According to r²SCAN, ZrScRh₁₀ in C2/m (-2.25% uniaxial strain along [100], other dimensions held) has a N(E) within ~0.4 eV of EF of 1.043 states/eV per atom, a strain energy per atom of 8.172 meV per atom and a uniaxial tensile stress (negative in compression) of -8.287 GPa.
At the PBEsol level, Ga2AlPSb2 in P3m1 (-2% biaxial strain in the (10-10) plane) shows a volume of 25.2 Å³/atom.
At the PBEsol level, ZrTi3Si4 in Cm shows a volume of 15.3 Å³/atom.
At the rVV10 level, NbTe₂Br₂ in P1̄ (remark: without LO-TO splitting) shows a highest Γ-point phonon frequency of 248 cm⁻¹.
At the LDA level, NaLiH4O2BrI in Pm (at 8 GPa) shows a volume of 11.7 Å³/atom.
At the PET-OMat-S (machine-learned potential) level, Ta2Ga in P63/mmc shows a volume of 17.1 Å³/atom.
Experimentally, unstrained BaSbO3 (breathing-distorted cubic perovskite, Fm-3m) has a smallest direct gap of 2.54 eV (powder, 300 K, diffuse reflectance spectroscopy). At the HSE06 level, BaSbO₃ in C2/m (on the lattice of BaBiO3) shows a computed band gap of 1.61 eV.
According to r²SCAN, Ba₃SrHf₂Se₈ in C2 (remark: doubtful) has a hole effective mass mh* harmonically averaged over directions of 1.612 m_e.
At the PBEsol+D3(BJ) level, NaLiZnSiSe4 in Pc shows a computed band gap of 2.50 eV.
At the r2SCAN+D3(BJ) level, Sb₄Te₃ in R3̄m (at 1.5 GPa) shows a computed band gap of 0.00 eV.
At the PBEsol level, KSnH in Ama2 (-3% biaxial strain in the (001) plane, other dimensions held) shows a frequency of the lowest Γ-point optical mode (negative values denote imaginary frequencies) of 39.44 cm⁻¹.
According to PBEsol+SOC, Ni5In in P-62m has a N(E) within ~0.2 eV of EF of 1.384 states/eV per atom, a maximum atom-resolved spin moment of 0.346 μ_B and a highest atom-resolved orbital moment mL in absolute value of 0.036 μ_B.
According to PBEsol, CaTlSbBr2Cl4 in C2 (-1.5% uniaxial strain along [001]) has a volume of 32.8 Å³/atom.
At the PBEsol level, NbPt in P2/m shows a volume of 15.9 Å³/atom.
At the WC level, InAlP₂ in P4̄m2 (+2% biaxial strain in the (001) plane) shows a strain energy per atom of 5.793 meV per atom and a mean biaxial stress (tension positive) of 1.964 GPa.
At the HSE06 level, KLiCu2Se2 in C2/m shows a maximum zone-centre vibrational frequency of the computational cell of 312.2 cm⁻¹.
At the r²SCAN level, AlGa₃AsSb₃ in Pmm2 shows a volume of 27.3 Å³/atom.
According to mBEEF, Ti₃NiPd₂Ge₃ in Amm2 (+4.5% uniaxial strain along [100]) has a volume of 14.9 Å³/atom.
According to PBEsol+DMFT, InNiF₆ in R3̄ has a maximum dynamically screened moment of a d shell in the paramagnetic state of 2.812 μ_B and a largest instantaneous d-shell magnetic moment of 2.841 μ_B.
At the r²SCAN level, Co₂ZnSn in Fm3̄m shows a volume of 13.2 Å³/atom.
At the PET-MAD-S 1.6 (machine-learned potential) level, AuSnSb₂ in Cmmm shows a frequency of the lowest Γ-point optical mode (negative values denote imaginary frequencies) of 28.25 cm⁻¹.
According to r²SCAN, LaYTa₂O₈ in P2 (-1.2% biaxial strain in the (001) plane) has an a of 5.150 Å, a cell length b of 5.536 Å, a unit cell dimension c of 5.447 Å, a density ρ of 7.723 g cm⁻³, a nearest-neighbor distance averaged over all atoms of 1.985 Å and a minimum distance from Ta to its nearest neighbors of 1.858 Å.
According to r2SCAN+SOC, Hf3Ti3Mo2Ga4 in C2/m has a volume of 16.9 Å³/atom.
At the LDA level, chalcopyrite CuGaS₂ (-3% uniaxial strain along [110], other dimensions held) shows a strain energy per atom of 8.402 meV per atom and a uniaxial tensile stress (negative in compression) of -5.034 GPa.
According to r²SCAN, SrZrNi₂ in P4/mmm has a frequency of the lowest Γ-point optical mode (negative values denote imaginary frequencies) of 60.00 cm⁻¹.
At the HSE06 level, W3Mo5 in P4mm (on the lattice of Ta3Mo5) (remark: doubtful) shows a N(E) within ~0.2 eV of EF of 0.406 states/eV per atom.
According to PBEsol, Mn₃Co₄Si in I4/mmm (remark: without LO-TO splitting) has a highest Γ-point phonon frequency of 349 cm⁻¹.
According to HSE06+D3, PdSe₂Br₂Cl₄ in P1̄ (at 4 GPa) has a frequency of the lowest Γ-point optical mode (negative values denote imaginary frequencies) of 48.83 cm⁻¹.
At the mBEEF level, Mg2GaBiO6 in R3 (-4.5% biaxial strain in the (10-10) plane, other dimensions held) shows a strain energy per atom of 56.59 meV per atom and a mean biaxial stress (tension positive) of -20.11 GPa.
According to r2SCAN0, Mg₂Cd₃SSe₄ in R3m (-0.75% biaxial strain in the (0001) plane) has a computed band gap of 2.96 eV.
At the r²SCAN level, Ca₂Ag₅AuGa₄ in Immm shows a N(E) within ~0.4 eV of EF of 0.338 states/eV per atom, a maximum zone-centre vibrational frequency of the computational cell of 227.5 cm⁻¹ and an energy of mixing ΔE_mix (reference states: CaAg₃Ga₂ and CaAu₃Ga₂, both in space group Cmmm) of -5.071 meV per atom.
According to PBEsol, Mn₄InAl in Cmmm has a formation enthalpy of 0.01 eV/atom.